First-principles data

1. Ge₂Ti₂Te₅ [P3̄m1, #164]: rev-vdW-DF2 lattice constant a 3.810 Å, lattice constant c 18.53 Å
2. chalcostibite CuSbS2 [Pnma]: DFT (r2SCAN) lattice constant a 6.083 Å, lattice constant b 3.792 Å, lattice constant c 14.56 Å, density 4.933 g/cm³, mean distance to the nearest neighbour 2.328 Å, shortest distance between two atoms 2.283 Å; vs experimental value: a = 6.021, b = 3.802, c = 14.501 Å (orthorhombic chalcostibite, powder XRD, on the paper's own axes), density 4.95 g/cm³ (chalcostibite, natural mineral)
3. HfSSe [P3m1, #156]: PBE+D3(BJ) lattice constant a 3.662 Å, lattice constant c 5.933 Å, density 6.977 g/cm³, mean distance to the nearest neighbour 2.583 Å, mean spacing of the layers 5.933 Å
4. Sc₂LiNaTe₄ [P4/mmm, #123]: DFT (PBE) lattice constant a 6.032 Å, lattice constant c 5.854 Å
5. TiSn3S4Se4 [P3m1]: PBE+D3(BJ) lattice constant a 3.679 Å, lattice constant c 23.62 Å
6. γ-TaNO: DFT (PBEsol) lattice constant a 13.05 Å, lattice constant b 3.866 Å, lattice constant c 6.698 Å, density 8.697 g/cm³, mean distance to the nearest neighbour 1.947 Å, β of the conventional cell 107.6 °; vs experimental value: a = 12.931, b = 3.874, c = 6.698 Å (powder X-ray diffraction, on the paper's own axes)
7. TaTiSi₄ [P2/c, #13]: DFT (PBEsol) lattice constant a 4.765 Å, lattice constant b 8.574 Å, lattice constant c 4.766 Å, density 6.699 g/cm³, mean distance to the nearest neighbour 2.525 Å, β of the conventional cell 119.7 °
8. β-AlGaO₃ [C2/m, #12]: DFT (PBE) lattice constant a 12.17 Å, lattice constant b 2.994 Å, lattice constant c 5.788 Å, density 4.701 g/cm³, mean distance to the nearest neighbour 1.867 Å, β of the conventional cell 104.2 °
9. GeSi₇ [R3, #146]: DFT (PBEsol) lattice constant a 9.394 Å, lattice constant c 5.742 Å
10. RuIrO4 [P-421m]: DFT (r2SCAN) lattice constant a 4.493 Å, lattice constant c 6.294 Å, density 9.338 g/cm³, mean distance to the nearest neighbour 1.953 Å, shortest distance between two atoms 1.944 Å
11. 8H-zinc monosulfide [P6₃mc, #186], substitutional antimony impurity at the sulfur site (SbS) (site 4 of 4), 1 in every 24 substituted: DFT (PBEsol) lattice constant a 3.799 Å, lattice constant c 25.03 Å, mean distance from the doped site to its 4 nearest neighbours 2.540 Å, change in volume per atom 1.754 %
12. Ta4N5 [I4/m], O substituting for N (5-fold site), 1 in 20: DFT (PBEsol) lattice constant a 6.824 Å, lattice constant c 4.264 Å, mean distance from the doped site to its 5 nearest neighbours 2.240 Å, change in volume per atom 0.196 %
13. B27 titanium monosilicide, substitutional antimony impurity at the silicon site (SbSi), x_Sb = 12.5%: DFT (PBEsol) lattice constant a 6.521 Å, lattice constant b 3.698 Å, lattice constant c 5.018 Å, mean distance from the doped site to its 9 nearest neighbours 2.699 Å, change in volume per atom 4.355 %
14. SrBa₃S₄ [Pm3̄m, #221], substitutional lanthanum impurity at the strontium site (LaSr), 1 in every 4 substituted: DFT (PBE) lattice constant a 6.344 Å, mean distance from the doped site to its 6 nearest neighbours 3.029 Å, change in volume per atom -1.003 %
15. MgZnO2 [Pmmn], under -2% of biaxial strain in the (010) plane: DFT (PBEsol) lattice constant a 2.948 Å, lattice constant b 4.322 Å, lattice constant c 5.867 Å
16. C₃Si [P3m1, #156], substitutional arsenic impurity at the silicon site (AsSi), 1 in every 9 substituted: DFT (r2SCAN) lattice constant a 2.823 Å, lattice constant c 4.733 Å, mean distance from the doped site to its 4 nearest neighbours 1.865 Å, change in volume per atom 0.710 %
17. SnSi₄C₅ [P3m1, #156], substitutional boron impurity at the silicon site (BSi) (site 3 of 4), 1 in every 12 substituted: DFT (PBEsol) lattice constant a 3.143 Å, lattice constant c 13.02 Å, mean distance from the doped site to its 4 nearest neighbours 1.772 Å, change in volume per atom -2.318 %
18. Ge₅Si₃C₂ [Cm, #8], substitutional antimony impurity at the germanium site (SbGe) (site 1 of 5), x_Sb = 20%: DFT (r2SCAN) lattice constant a 19.54 Å, lattice constant b 3.764 Å, lattice constant c 5.030 Å, mean distance from the doped site to its 4 nearest neighbours 2.626 Å, change in volume per atom 5.203 %
19. CaFCl [P6₃/mmc, #194]: DFT (r2SCAN) lattice constant a 3.893 Å, lattice constant c 8.260 Å, density 2.897 g/cm³, mean distance to the nearest neighbour 2.516 Å, shortest distance between two atoms 2.247 Å
20. Sc2TiSiO7 [Cm]: DFT (PBEsol) lattice constant a 6.402 Å, lattice constant b 8.669 Å, lattice constant c 4.952 Å, density 3.429 g/cm³, mean distance to the nearest neighbour 1.778 Å, β of the conventional cell 101.7 °
21. orthorhombic ZnSiN2 [Pna21]: DFT (PBE) lattice constant a 5.282 Å, lattice constant b 6.305 Å, lattice constant c 5.069 Å; vs experimental value: a = 5.246, b = 6.28, c = 5.022 Å (powder XRD, on the paper's own axes)
22. Bi₃La₅ [P6₃/mcm, #193]: DFT (PBEsol) lattice constant a 9.601 Å, lattice constant c 6.612 Å
23. indium metal (In), thin film exposing the (110) face, thickness ≈ 10 Å: DFT (PBEsol) lattice constant a 3.705 Å, lattice constant b 5.240 Å, mean distance to the nearest neighbour 3.186 Å, height between the outermost atoms 7.805 Å
24. Ga₃InSb₄ [Pmm2, #25]: DFT (PBE) lattice constant a 4.468 Å, lattice constant b 8.962 Å, lattice constant c 6.308 Å, density 5.332 g/cm³, mean distance to the nearest neighbour 2.713 Å, mean distance from Ga to its 4 nearest neighbours 2.705 Å
25. Ga3Al2P5 [Cm], Ge substituting for P (site 4 of 5), 1 in 15: DFT (PBE) lattice constant a 6.768 Å, lattice constant b 3.910 Å, lattice constant c 16.10 Å, mean distance from the doped site to its 4 nearest neighbours 2.445 Å, change in volume per atom 1.093 %
26. VZrC₂ [P4/mmm, #123], substitutional boron impurity at the carbon site (B_C) (next to 4 V and 2 Zr), 1 in every 16 substituted: DFT-LDA lattice constant a 3.128 Å, lattice constant c 4.360 Å, mean distance from the doped site to its 6 nearest neighbours 2.244 Å, change in volume per atom 0.534 %
27. magnesium silicon nitride (MgSiN₂) [P3m1, #156], substitutional indium impurity at the magnesium site (InMg), 1 in every 9 substituted: DFT (PBEsol) lattice constant a 3.114 Å, lattice constant c 5.294 Å, mean distance from the doped site to its 4 nearest neighbours 2.093 Å, change in volume per atom 2.260 %
28. NbSiC₂ [P3m1, #156], substitutional nitrogen impurity at the carbon site (NC) (site 1 of 6), x_N = 16.7%: DFT (r2SCAN) lattice constant a 3.188 Å, lattice constant c 16.47 Å, mean distance from the doped site to its 4 nearest neighbours 2.034 Å, change in volume per atom -1.064 %
29. CuTe, Se substituting for Te in a sheet, 1 in 16: DFT (r2SCAN) (remark: doubtful: the cells may differ in a second way, such as a distortion that only some of them made, so their differences needn't come from the stated change) lattice constant a 3.322 Å, lattice constant b 3.958 Å, height between the outermost atoms 3.850 Å, mean distance from the doped site to its 4 nearest neighbours 2.423 Å, change in area per atom 1.165 %
30. D03 NiFe₃, substitutional silver impurity at the nickel site (AgNi), 1 in every 8 substituted: DFT (PBEsol) lattice constant a 5.661 Å, mean distance from the doped site to its 8 nearest neighbours 2.528 Å, change in volume per atom 1.835 %
31. GeSiP2 [Cm]: PBE+D3(BJ) lattice constant a 14.73 Å, lattice constant b 3.597 Å, lattice constant c 8.972 Å, density 3.466 g/cm³, mean distance to the nearest neighbour 2.309 Å, β of the conventional cell 100.4 °
32. cubic zirconium(III) nitride: DFT (PBEsol) lattice constant a 4.552 Å, density 7.410 g/cm³, mean distance to the nearest neighbour 2.276 Å, mean distance from N to its 6 nearest neighbours 2.276 Å; vs experimental value: a = 4.575 Å, density 7.32 g/cm³ (cubic, 293 K)